DFT (PBE) predicts that Ba2LaTaO6 (R-3) has an atomic volume of 17 Å3/atom. DFT-LDA gives niobium oxydiiodide (NbOI2) (C2) (-2% [001] uniaxial strain) (remark: doubtful) a computed min. direct gap of 0.559 eV. SevenNet-l3i5 (machine-learned potential) predicts that Pb2ZrSnO6 (P4/mmm) (remark: without LO-TO splitting) has a highest Γ-point phonon frequency of 760 1/cm. DFT (PBE) predicts that GePbC2 (R3m) has an average DOS within approximately ±0.2 eV of the Fermi level of 0.336 states/eV per atom and a mean Fermi velocity ⟨v_F⟩ of 6.156 10⁵ m/s. r2SCAN meta-GGA predicts that ordered Hf0.125Ti0.875Si (Fmmm) (under biaxial strain of +3% in the (100) plane) has an atomic volume of 15 Å3/atom. MACE-MPA-0 (machine-learned potential) gives TiCrN2 (P4/mmm) (under biaxial strain of +1.2% in the (110) plane) an atomic volume of 9 Å3/atom. DFT (PBE) predicts that In4NP2Sb (P-4m2) has a computed band gap of 0.0 eV. DFT (PBE) gives CaSrSn2O6 (P4/mmm) a calculated density of 5.600 g/cm3, a mean distance to the closest neighbouring atom of 2.208 Å, a cell parameter a of 4.089 Å, a c lattice constant of 8.177 Å and a mean Sn-site bond distance (CN = 6) of 2.045 Å. DFT (PBE) predicts that ordered CuCl0.5Br0.5 (P3m1) ((0001) in-plane biaxial strain of +1.6%, no out-of-plane cell relaxation) has a mean distance to the closest neighbouring atom of 2.417 Å, a minimum first-shell distance around Cu of 2.358 Å and a longest Cu–neighbour distance in the first coordination sphere of 2.516 Å. DFT-LDA predicts that SrBi2TiO6 (R32) has an effective mass of electrons of 0.84 m₀. DFT (PBE) predicts that ordered HgSe0.5Te0.5 (P-4m2) has an atomic volume of 34 Å3/atom. DFT (PBE) gives BaSrHfZrO6 (P4/nmm) (remark: doubtful: it includes the strain energy of another functional's geometry) a relative energy vs. F-43m ordering of 0.600 meV atom⁻¹. PET-OMat-S (machine-learned potential) gives ordered BeSe0.75S0.25 (P-43m) ((111) in-plane biaxial strain of -3%, no out-of-plane cell relaxation) (remark: without LO-TO splitting) a highest Γ-point phonon frequency of 647 1/cm. DFT-LDA predicts that nickel (Ni) (Fm-3m) has an elastic constant C12 of 215.1 GPa, an elastic constant C44 of 159.9 GPa, a largest local spin magnetic moment μ_spin of 0.569 μB, a VRH Poisson's ratio of 0.309, a polycrystalline longitudinal elastic wave velocity v_l of 6.504 km s⁻¹ and a polycrystalline transverse sound velocity of 3.417 km s⁻¹. In experiments on it, the C12 is 152 GPa (single crystal, 298 K), the C44 is 124.2 GPa (single crystal, 298 K), the ordered moment is 0.62 μB (for Ni, neutron scattering), the Poisson's ratio is 0.31 (fcc, 298 K), the longitudinal speed of sound is 5630 m/s (from measured elastic properties) and the transverse speed of sound is 3078 m/s (polycrystal, hard). DFT (PBEsol) gives Cd3SeTe2 (Imm2) a cell parameter a of 4.502 Å, a b-axis lattice constant of 13.50 Å, a c lattice constant of 6.341 Å, a calculated density of 5.786 g/cm3 and a mean distance to the closest neighbouring atom of 2.698 Å. DFT (PBEsol) predicts that HfTaMoSi6 (P2) has an average DOS within approximately ±0.2 eV of the Fermi level of 0.284 states/eV per atom. DFT (PBEsol) predicts that MgBe2P2 (P-3m1) has a lowest zone-centre optic mode frequency (negative when imaginary) of 161.9 1/cm. rev-vdW-DF2 predicts that fluorite-type cobalt disilicide has an atomic volume of 13 Å3/atom. In the lab, it shows a volume of 12.87 Å³/atom (diffraction). r2SCAN meta-GGA predicts that Ag2TaNbO6 (R3) (under biaxial strain of +0.8% in the (11-20) plane) has an effective mass of electrons of 0.72 m₀. DFT-LDA predicts that PbSiC2 (P3m1) has a lowest zone-centre optic mode frequency (negative when imaginary) of 139.0 1/cm. PET-OMAD-S (machine-learned potential) predicts that MgCo6Ge6 (P6/mmm) has an atomic volume of 13 Å3/atom. In the lab, MgCo6Ge6 (P6/mmm) shows a volume of 13.27 Å³/atom (diffraction). GW (G₀W₀@PBE) gives ordered Ga0.75Al0.25N (Pm) ((001) in-plane biaxial strain of -2.25%, no out-of-plane cell relaxation) a computed band gap of 4.1 eV. Experiment gives Ga0.75Al0.25N (alloy, amorphous) an optical gap of 4.1 eV (film, from transmission cutoff near 300 nm, UV-visible transmission). DFT (PBEsol) predicts that magnesium diselenite (MgSe2O5) (C2/c) has a K_0 of 48 GPa. SCAN predicts that Ti2GeO (Cmmm) (remark: doubtful: it includes the strain energy of another functional's geometry) has a formation energy from the elements of -1.4 eV per atom. DFT (PBEsol) gives Ti4PtZn (C2/m) an atomic volume of 16 Å3/atom. optB86b-vdW gives Zr2FeNi3 (R-3m) an atomic volume of 14 Å3/atom. PET-OMat-S (machine-learned potential) predicts that GaB2AsSb2 (P3m1) has a formation energy from the elements of 0.3 eV per atom. r2SCAN meta-GGA gives BaCaZr2O6 (P4/mmm) (same cell size and shape as BaSrZr2O6) an effective mass of electrons of 0.53 m₀. PET-MAD-S 1.6+D3(BJ) (machine-learned potential) predicts that Ba2TiSnO6 (P4/mmm) (under biaxial strain of -2.25% in the (110) plane) has an E_strain of 15.98 meV atom⁻¹ and a ⟨σ_∥⟩ (tension positive) of -8.892 GPa. DFT (PBE) predicts that Pb3ZrPtS7 (I4mm) (remark: doubtful) has an average DOS within approximately ±0.4 eV of the Fermi level of 0.237 states/eV per atom. CHGNet 0.3.0 (machine-learned potential) predicts that Ba2InSbSe5 (Cmc21) (under biaxial strain of +1.5% in the (001) plane) has an E_strain of 0.777 meV atom⁻¹ and a ⟨σ_∥⟩ (tension positive) of 0.263 GPa. r2SCAN meta-GGA predicts that Ca3Au8 (Im-3m) (at 4.5 GPa) has an atomic volume of 21 Å3/atom.